Calculated properties

Ba2Mn2SbAs3 (No. 44); r²SCAN+rVV10; mass density 5.76 g/cm3; energy relative to the most stable decomposition products 16 meV per atom; E_coh 3.89 eV per atom
BeNH (No. 129); DFT-HSE06; volume per atom 7.8 Å³ per atom
Mn3Fe2Se6 (No. 164); DFT-r2SCAN; maximum on-site magnetic moment 4.33 μB; μ_0M_s 0.00 T; absolute spin polarisation at the Fermi level 0.0 %; energy of the lowest non-ferromagnetic order relative to the ferromagnetic state -223.1 meV per magnetic atom
Fe2BeSi2 (No. 107); DFT-r2SCAN; volume per atom 9.8 Å³ per atom
CdSi4P4Cl2 (P63mc); r²SCAN+rVV10; shear modulus 24 GPa; Young's modulus of elasticity 59 GPa
Li3LaFeN3 (No. 148); r²SCAN+rVV10; calculated band-gap energy 0.16 eV
CsBi2BS5 (No. 11); r²SCAN+rVV10; net magnetic moment μ 0.00 μB/atom
GdZnAsO (No. 129); DFT-r2SCAN; net magnetic moment μ 0.00 μB/atom
La5Tl3 (No. 140); DFT-r2SCAN; calculated band-gap energy 0.00 eV
CoMnI (No. 216); r²SCAN+rVV10; volume per atom 17.2 Å³ per atom
ZrMn2N (No. 129); r²SCAN+rVV10; net magnetic moment μ 0.10 μB/atom
TlCN (R3m); DFT-HSE06; calculated Eg (direct) 5.04 eV
CuCoMnSe4 (Imma); DFT-r2SCAN; volume per atom 18.8 Å³ per atom
K2ReF6 (No. 164); DFT-r2SCAN; maximum on-site magnetic moment 1.47 μB; μ_0M_s 0.00 T; energy of the lowest non-ferromagnetic order relative to the ferromagnetic state -2 meV per magnetic atom
enargite-type Cu3PS4; DFT-HSE06; calculated band-gap energy 2.24 eV
KFeS2 (No. 15); r²SCAN+rVV10; volume per atom 24.1 Å³ per atom; vs observed: volume = 24.80 Å³/atom (diffraction)
SrBiO2I (Cmcm); r²SCANh; calculated Eg (direct) 4.39 eV; mass density 6.53 g/cm3
Mn2Ge3O8 (C2/m), start: HSE06; spin-polarised G0W0 from HSE06 (with PBEsol+U's spin-orbit coupling added); QP band gap Eg (G0W0/HSE06, with SOC) 4.56 eV; splitting between majority- and minority-spin CBMs (HSE06-based G0W0, SOC included) 0.00 eV; HSE06+G0W0+SOC energy of the lowest empty d level relative to the conduction band minimum 2.79 eV
TmPd2Si2 (I4/mmm); DFT-PBE; ΔEf -0.91 eV per atom
SrB6O4N4 (C2); DFT-r2SCAN; shear modulus 49 GPa; Young's modulus of elasticity 125 GPa
Sr2Sc2B4O11 (No. 2); DFT-PBE; ΔEf -2.93 eV per atom
KO (Cmce); DFT-PBE; net magnetic moment μ 0.00 μB/atom
CaBeF4 (No. 141); DFT-HSE06; calculated band-gap energy 10.37 eV
U2RuC2 (I4/mmm); DFT-r2SCAN; maximum on-site magnetic moment 0.88 μB; μ_0M_s 0.00 T; absolute spin polarisation at the Fermi level 0.0 %
Tl4Cu3F12 (Immm); DFT-r2SCAN; ΔEf -1.85 eV per atom
Be2NCl (No. 122); DFT-r2SCAN; mass density 2.58 g/cm3; energy relative to the most stable decomposition products 164 meV per atom; E_coh 4.64 eV per atom
HfTi3Ge (I4/mmm); DFT-r2SCAN; mass density 7.41 g/cm3; energy relative to the most stable decomposition products 22 meV per atom; E_coh 5.29 eV per atom; density of states at the Fermi level 0.77 per eV per atom
K2LiFe3P4 (No. 72); r²SCAN+rVV10; mass density 3.16 g/cm3; energy relative to the most stable decomposition products 30 meV per atom; E_coh 3.74 eV per atom
BaSiF6 (No. 186); DFT-r2SCAN; mass density 3.93 g/cm3; E_coh 5.32 eV per atom; vs observed: BaSiF6 (R-3m): density = 4.279 g/cm³ (listed as specific gravity)
K4PdSn4 (No. 15); DFT-PBE; mass density 3.74 g/cm3; energy relative to the most stable decomposition products -29 meV per atom; E_coh 2.56 eV per atom
SrCa2Br6 (No. 61); r²SCAN+rVV10; mass density 3.93 g/cm3; energy relative to the most stable decomposition products 15 meV per atom; E_coh 4.01 eV per atom; density of states at the Fermi level 0.00 per eV per atom
BaP2N4 (No. 216); DFT-r2SCAN; r2SCAN electronic dielectric constant 4.12